First-principles data

[DFT-r2SCAN] KLiS (No. 194): E above hull = 51 meV per atom, cohesive energy = 3.17 eV per atom, D_calc = 1.90 g/cm3
[DFT-r2SCAN] MnZn2Al (No. 123): first-neighbor distance r(Mn–Al) = 2.67 angstrom, Zn–Zn nearest-neighbor distance = 2.67 angstrom
[r2SCAN+U] DyFeO3 (Pnma): formation enthalpy = -2.90 eV per atom; vs expt.: formation enthalpy -1370 kJ/mol (298.15 K, solid-state electrochemical cells and DSC)
[r2SCAN+U] Fe4O5F3 (No. 1): ⟨q_Bader⟩(Fe) = 1.99 e, ⟨q_Bader⟩(O) = -1.13 e, ⟨q_Bader⟩(F) = -0.78 e
[DFT-r2SCAN] Cu4Au4Al3 (No. 139): D(EF) = 0.26 per eV per atom
[DFT-r2SCAN] Ac(NO3)2Br (C2/c): Ac-site Vzz = 25.9 ×10²¹ V/m², Ac-site field-gradient asymmetry parameter = 0.47, N-site Vzz = -1.14 ×10²¹ V/m², N-site field-gradient asymmetry parameter = 0.68, absolute value of the nuclear quadrupole coupling constant of nitrogen = 0.563 MHz, highest nuclear quadrupole resonance frequency of nitrogen = 0.518 MHz
[r2SCAN+rVV10] CsGaSnTe3 (No. 63): Cs 5p orbital occupancy per atom = 6.0, occupied Cs 5p band centre relative to EF = -9.38 eV, Ga 4s orbital occupancy per atom = 1.2, occupied Ga 4s band centre relative to EF = -7.31 eV, Ga 4p orbital occupancy per atom = 1.9, Sn 5s orbital occupancy per atom = 1.9
[DFT-r2SCAN] ScFe4Si2 (No. 58): Sc-site Vzz = 1.49 ×10²¹ V/m², Sc-site field-gradient asymmetry parameter = 0.99, absolute value of the nuclear quadrupole coupling constant of scandium = 7.91 MHz, highest nuclear quadrupole resonance frequency of scandium = 1.52 MHz, Si-site Vzz = 2.58 ×10²¹ V/m², Si-site field-gradient asymmetry parameter = 0.18
[DFT-HSE06] CsCuBr3 (No. 20): calculated bandgap = 1.80 eV; vs expt.: band gap 1.8 eV (orthorhombic, face-sharing octahedral dimers, powder, 300 K, diffuse reflectance UV-Vis)
[DFT-r2SCAN] Y3Pd12Sn (P4/mmm): ε1 at 633 nm = 6.5, imaginary relative permittivity (2nk) at 633 nm = 20
[r2SCAN+rVV10] Rb3NaU3Se8 (No. 12): average volume per atom = 32.8 Å³ per atom
[DFT-r2SCAN] FeNi9Cu2 (No. 123): Fe 3d orbital occupancy per atom = 6.6, occupied Fe 3d band centre relative to EF = -3.65 eV, Ni 3d orbital occupancy per atom = 8.8, occupied Ni 3d band centre relative to EF = -2.15 eV, Cu 3d orbital occupancy per atom = 9.7, occupied Cu 3d band centre relative to EF = -3.12 eV